Formula	Symmetry	Case	Functional	Remark	V/N [Å3/atom]	measured
Ga2 Ge2 O5	P-3m1, No. 164	-	rVV10	-	12.2	-
Cd1 Hg1 Te2	R3m, No. 160	-	SevenNet-l3i5 (machine-learned potential)	-	36.7	-
C3 Hf2 Zr1	Cmmm, No. 65	-	SevenNet-l3i5 (machine-learned potential)	-	12.8	-
AlB3N4	P-4m2	+3% biaxial strain in the (110) plane	DFT (PBE)	-	7.3	-
Al4 O8 Sn1 Zn1	C2/m, No. 12	(001) biaxial strain, ε = +1.5%	PET-OMAD-S (machine-learned potential)	-	10.7	-
Cd1 Pb1 Te2	P-6m2, No. 187	-	rev-vdW-DF2	-	41.5	-
Mo4 S1 Se7	Cm, No. 8	uniaxially strained by +1.6% along [010]	GFN1-xTB (tight binding)	doubtful: it relaxed to a cell whose proportions differ from the given one's by over 8%	20.2	-
aluminum nitride	Fm-3m, No. 225	pressurized to 6 GPa	DFT (r2SCAN)	-	8.1	AlN (P63mc) at ambient pressure: volume = 10.43 Å³/atom (diffraction)
TiAs	F-43m	-	PET-OMat-S (machine-learned potential)	-	23.9	-
LaYAl2O6	I-42m	+0.8% uniaxial strain along [100]	SevenNet-0+D3(BJ) (machine-learned potential)	-	10.6	-
rhombohedral graphite (carbon)	-	-	vdW-DF-cx	-	8.6	volume = 8.74 Å³/atom (diffraction)
C1 N4 Nb4 Ta1	Amm2, No. 38	pressurized to 12 GPa	PET-OMat-S (machine-learned potential)	-	10.8	-
F16 Li10 Mn3	R-3m, No. 166	-	PBE+U	-	10.5	-
N4 Ti7 Zr1	Cm, No. 8	(001) biaxial strain, ε = +1%	PET-OMat-S (machine-learned potential)	-	13.1	-
Cu6 Ga1 Sn1	Pmm2, No. 25	-	DFT (PBEsol)	-	13.0	-
tetragonal hafnium oxide	-	-	PBEsol+U	-	10.8	HfO2 (P21/c): volume = 11.53 Å³/atom (diffraction)